{"formula": "hexagonal AsTa3Te3", "sg": "No. 176", "xc": "r²SCAN+rVV10", "surface energy γ of the lowest-energy face in its most stable termination [J/m2]": 0.46, "WF of the most easily formed facet in its most stable termination [eV]": 4.89}
{"formula": "tetragonal CuGaMg2S4", "sg": "No. 82", "xc": "r2SCAN", "average volume per atom [Å³/atom]": 20.5}
{"formula": "monoclinic PtSc2Si3", "sg": "No. 11", "xc": "r2SCAN", "average volume per atom [Å³/atom]": 16.2}
{"formula": "hcp Hf", "sg": "No. 194", "xc": "PBEsol", "average volume per atom [Å³/atom]": 21.6, "experimental value": "volume 22.35 Å³/atom (diffraction)"}
{"formula": "rhombohedral Mg3MoO6", "sg": "No. 146", "case": "(10-17) surface", "xc": "r²SCAN+U", "E_surf [J/m2]": 1.13}
{"formula": "monoclinic AsLaO3", "sg": "No. 11", "xc": "HSE06", "computed minimum direct band gap [eV]": 3.96}
{"formula": "tetragonal AgGeInS4", "sg": "No. 82", "xc": "r²SCAN+rVV10", "average volume per atom [Å³/atom]": 23.0}
{"formula": "monoclinic AlGaSe3", "sg": "No. 9", "xc": "r²SCAN+rVV10", "modulus of elasticity in shear [GPa]": 25, "Young's modulus E [GPa]": 61}
{"formula": "trigonal Ga2HfRu3", "sg": "No. 164", "xc": "r2SCAN", "K0 [GPa]": 220}
{"formula": "tetragonal Ga2MgN4Sn", "sg": "No. 121", "case": "(110) surface", "xc": "DD-RSH-CAM, as a correction to r²SCAN+rVV10", "remark": "from the mean of two faces 1.2 eV apart", "E_vac − E_CBM (DD-RSH-CAM) [eV]": 3.68, "IP (DD-RSH-CAM, most stable surface) [eV]": 6.49}
{"formula": "orthorhombic HfO6Sn2", "sg": "No. 60", "xc": "r2SCAN", "crystal density [g/cc]": 7.86, "energy above the convex hull of competing phases [meV/atom]": 24, "cohesive energy of the solid [eV atom⁻¹]": 5.81}
{"formula": "monoclinic C16PdSi15", "sg": "No. 8", "xc": "r2SCAN", "ΔHf [eV atom⁻¹]": -0.12}
{"formula": "Sr3MoO6", "sg": "R-3", "case": "Zr on Mo's site", "xc": "r²SCAN, against HSE06's band edges", "depth of the deepest CTL from the closest band edge [eV]": 1.80}
{"formula": "rhombohedral COZr6", "sg": "No. 155", "xc": "r2SCAN", "average volume per atom [Å³/atom]": 18.6}
{"formula": "minrecordite (C2CaO6Zn)", "xc": "derived from HSE06, and from the study of self-trapping (r²SCAN, with the carrier's self-interaction removed), with any spin-orbit correction", "computed energy gap, corrected for any spin-orbit coupling, minus the depth of the self-trapped hole (STH) state measured from the VBM [eV]": 4.23}
{"formula": "hexagonal InLu2", "sg": "No. 194", "xc": "r²SCAN+rVV10", "remark": "the magnetic order is undecided", "magnetic moment per atom [μB per atom]": 0.14}
{"formula": "Sc5Te2", "sg": "C2/m", "xc": "r²SCAN+rVV10", "remark": "the magnetic order is undecided", "maximum magnetic moment on an individual atom [μB]": 0.51, "μ0M [T]": 0.13, "magnitude of the spin polarization at the Fermi level [%]": 21}
{"formula": "hexagonal HfNi6Si4", "sg": "No. 187", "xc": "r2SCAN", "magnetic moment per atom [μB per atom]": 0.00}
{"formula": "orthorhombic Al5Ir3La2", "sg": "No. 72", "case": "(010) surface", "xc": "RPBE", "remark": "on (010), with the saddle 0.04 eV below the gas", "dissociative adsorption barrier of gas-phase H2O (RPBE) [eV]": 0.00}
{"formula": "ScTi3N4", "sg": "Cmmm", "case": "(201) surface", "xc": "r2SCAN", "ΔE_ads of undissociated H2 at the r²SCAN level [eV]": -0.13}
{"formula": "Sb4SiSe7", "sg": "P-3m1", "case": "(0001) surface", "xc": "r²SCAN+rVV10", "E_surf [J/m2]": 0.16}
{"formula": "kagome CoSn", "case": "(0001) surface", "xc": "RPBE", "RPBE adsorption energy of CO [eV]": -2.13, "RPBE adsorption energy of COOH [eV]": -0.75, "RPBE adsorption energy difference (CO minus COOH) [eV]": -1.38}
{"formula": "cubic In26N27Pd", "sg": "No. 216", "xc": "HSE06", "remark": "the magnetic order is undecided", "magnetic moment per atom [μB per atom]": 0.06}
{"formula": "hexagonal Pd2Si", "case": "S interstitial", "xc": "r2SCAN", "relaxation volume of one S interstitial [Å^3]": 20.0, "S-induced change in net cell magnetic moment (one atom added) [μB]": 0.00}
{"formula": "monoclinic Ca2CrO6Sb", "sg": "No. 14", "xc": "r²SCAN+U", "average volume per atom [Å³/atom]": 11.5}
{"formula": "orthorhombic Nd3Si4Zn4", "sg": "No. 71", "case": "N interstitial", "xc": "r2SCAN", "remark": "4f moments left out", "binding energy Eb of one inserted N atom [eV]": -0.05, "relaxation volume of one N interstitial [Å^3]": 8.7, "N-induced change in net cell magnetic moment (one atom added) [μB]": 0.00}
{"formula": "GeO", "sg": "P212121", "xc": "r²SCAN+rVV10", "ΔHf [eV atom⁻¹]": -1.22, "experimental value": "GeO (phase not stated): formation enthalpy -261.9 kJ/mol (298.15 K, brown form)"}
{"formula": "monoclinic B4Fe9Ir3", "sg": "No. 6", "case": "(11-1) surface, slab: large", "xc": "learned potential, on a structure that it relaxed and DFT didn't", "MLIP adsorption energy of H (MLIP-relaxed structure, no DFT relaxation) [eV]": -0.71, "MLIP adsorption energy of CO at the MLIP-relaxed geometry, without DFT relaxation [eV]": -1.928, "MLIP adsorption energy of H relative to that of CO (MLIP-relaxed structure, no DFT relaxation) [eV]": 1.22}
{"formula": "trigonal Mg4Se5Zn", "sg": "No. 156", "xc": "r²SCAN+rVV10", "average volume per atom [Å³/atom]": 25.3}
{"formula": "wolframite-type ScNbO4", "sg": "P2/c", "xc": "r²SCAN+rVV10", "modulus of elasticity in shear [GPa]": 69, "Young's modulus E [GPa]": 184}
{"formula": "monoclinic BaGeO3", "sg": "No. 14", "xc": "HSE06", "computed minimum direct band gap [eV]": 5.26}
{"formula": "Ruddlesden-Popper Al2Ho2O7Sr", "xc": "r2SCAN", "remark": "4f moments left out", "magnetic moment per atom [μB per atom]": 0.00}